DFT results

GaAg2BO4 in Pmn21 by DFT-r2SCAN => mean atomic volume 11.2 Å3/atom
Sc2Mg2Te5 in P-1 by DFT-r2SCAN => mean atomic volume 28.9 Å3/atom
ZrMg2O4 in P2/c by DFT-r2SCAN => mean atomic volume 10.8 Å3/atom
RuB3 in P3m1 by DFT-r2SCAN => mean atomic volume 8.3 Å3/atom
Ti2Ge3SiF18 in P-1 by DFT-r2SCAN => mean atomic volume 16.8 Å3/atom
ZnHfMoO6 in P21/c by DFT-r2SCAN => mean atomic volume 11.4 Å3/atom
CaMgMnN2 in P-3m1 by DFT-r2SCAN => mean atomic volume 12.9 Å3/atom
GaAuBaSe3 in P4cc by DFT-r2SCAN => mean atomic volume 27.4 Å3/atom
BaTi2As2 in I4/mmm by DFT-r2SCAN => mean atomic volume 23.6 Å3/atom
AgMn2 in I4/mmm by DFT-r2SCAN => mean atomic volume 15.7 Å3/atom
MoNbTi2 in Pmmm by DFT-r2SCAN => mean atomic volume 16.7 Å3/atom
ZnMn3La4Si4B12 in C222 by DFT-r2SCAN => mean atomic volume 13.6 Å3/atom
Co2Mn3Y in Cmmm by DFT-r2SCAN => mean atomic volume 15.5 Å3/atom
ReRhP2 in C2/m by r2SCAN+rVV10 => mean atomic volume 15.0 Å3/atom
Ba3B12O2 in I4/mmm by DFT-r2SCAN => mean atomic volume 12.4 Å3/atom
Al14Au9Sm2 in I4/mmm by DFT-r2SCAN => mean atomic volume 18.8 Å3/atom
SnSc2O5 in P-1, ISPIN = 1 by r2SCAN+rVV10 => mean atomic volume 11.9 Å3/atom
As2TeS2 in Cmc21 by optB86b-vdW => mean atomic volume 26.7 Å3/atom
Ba6Lu4O16 in P-1 by DFT-r2SCAN => mean atomic volume 16.5 Å3/atom
CoFeO(PO4) in Pnma by r2SCAN+U => mean atomic volume 11.0 Å3/atom; vs measured: volume 10.90 Å³/atom (diffraction)
CrIn2Te6 in P1 by r2SCAN+rVV10 => mean atomic volume 32.9 Å3/atom
GaCuSi2 in Cmmm by DFT-r2SCAN => mean atomic volume 17.0 Å3/atom
Bi4PtScBa3 in Cm, ISPIN = 1 by DFT-r2SCAN => mean atomic volume 35.4 Å3/atom
In3BiTe6 in P-1 by r2SCAN+rVV10 => mean atomic volume 36.2 Å3/atom